DFT results

Task: estimate the HSE result for a (001)-oriented surface of Sc₅Co₂ (C2/c) (t_film = 12.6 Å).
Answer: calculated band gap 0.00 eV

In the lab, bulk GaP (zincblende, F-43m) shows a band gap of 2.3 eV (300 K).
Task: estimate the HSE result for a (001)-oriented surface of GaP (P4₂/mnm) (t_film = 7.7 Å).
Answer: calculated band gap 2.23 eV

Task: estimate the LDA result for Sc₆Zr₂O (C2/m).
Answer: calculated band gap 0.00 eV

Q: What does r²SCAN give for a (0001)-oriented surface of hexagonal YH₃O₃ (t_film = 8.7 Å)?
A: The calculated band gap is 4.51 eV.

Task: estimate the SG4 result for a (010)-oriented surface of HfGeN₂O (Cc) (t_film = 6.2 Å) (remark: doubtful: the cells may differ in a second way, such as a distortion that only some of them made, so their differences needn't come from the stated change).
Answer: calculated band gap 1.99 eV

Task: estimate the GGA-PBEsol result for the (100) surface of PtSi2 (Pnnm) (11.3 Å film).
Answer: calculated band gap 0.00 eV

Task: estimate the r²SCAN result for a (110)-oriented surface of WMn₂Si (Fm-3m) (t_film = 6.1 Å).
Answer: calculated band gap 0.00 eV

Task: estimate the HSE result for Zn₂VO₄ (C2/m) (remark: doubtful).
Answer: calculated band gap 2.75 eV

In experiments on bulk Ag2GeTe3 (phase not stated), the band gap is 0.25 eV (thermal gap, transport).
Q: What does HSE give for a (010)-oriented surface of Ag₂GeTe₃ (Cmc2₁) (t_film = 11.4 Å)?
A: The calculated band gap is 1.07 eV.

Experiment gives bulk Hf2SSe3 (alloy, P-3m1) a band gap of 1.35 eV (300 K, optical absorption edge).
Q: What does optB88-vdW give for a nanosheet of Hf₂SSe₃ (Pmn2₁) (2-layer slab)?
A: The calculated band gap is 0.62 eV.

Q: What does GGA-PBEsol give for a (010)-oriented surface of FeSeO (P2₁/c) (t_film = 10.3 Å)?
A: The calculated band gap is 0.00 eV.

Task: estimate the HSE result for the (100) surface of InAl4P5 (I-4) (8.8 Å film).
Answer: calculated band gap 1.10 eV

Task: estimate the r²SCAN result for a (100)-oriented surface of Sr₃Cu₂Ga₇ (C2/m) (t_film = 9.1 Å).
Answer: calculated band gap 0.00 eV

As measured, bulk HfB2 (P6/mmm) has a band gap of 0 eV (a metal, no gap).
Q: What does HSE03 give for a (10-11)-oriented surface of AlB2-type HfB₂ (P6/mmm) (t_film = 19.2 Å)?
A: The calculated band gap is 0.00 eV.

Q: What does GGA-PBEsol give for a (001)-oriented surface of CaSe₂O₅ (C2/c) (t_film = 10.7 Å)?
A: The calculated band gap is 3.36 eV.

Task: estimate the r²SCAN0 result for MgAl₂HfO₆ (R3).
Answer: calculated band gap 8.22 eV

Q: What does PBEsol+SOC give for a (100) film of LaRhPdP2 (about 8 Å thick (on the ordered crystal's own axes), with Y for the outermost La)?
A: The calculated band gap is 0.00 eV.

Task: estimate the HISS result for a (001)-oriented slab of Ni₃P (thickness ≈ 10 Å, Cu substituted for the outermost Ni).
Answer: calculated band gap 0.00 eV

Task: estimate the HSE12s result for a (010)-oriented surface of SnGe₄Si (Cm) (hydrogen-terminated film, 4.1 Å thick).
Answer: calculated band gap 2.62 eV

Task: estimate the TASK result for the (010) surface of RbO2 (C2/c) (4.5 Å film).
Answer: calculated band gap 0.00 eV

Task: estimate the GGA-PBEsol result for a (101)-oriented surface of Sc₅Zn₄Al (P4/mmm) (t_film = 6.5 Å).
Answer: calculated band gap 0.00 eV

Q: What does HSE give for a (110)-oriented surface of RbAlO₂ (I-42d) (t_film = 4.0 Å)?
A: The calculated band gap is 3.86 eV.

Q: What does HSE give for a (110)-oriented surface of ZrRhAu (I4mm) (t_film = 12.1 Å)?
A: The calculated band gap is 0.00 eV.

Q: What does HSE give for a (110)-oriented slab of SrTcO₃ (thickness: approx. 10 Å, indexing: ordered cell)?
A: The calculated band gap is 1.65 eV.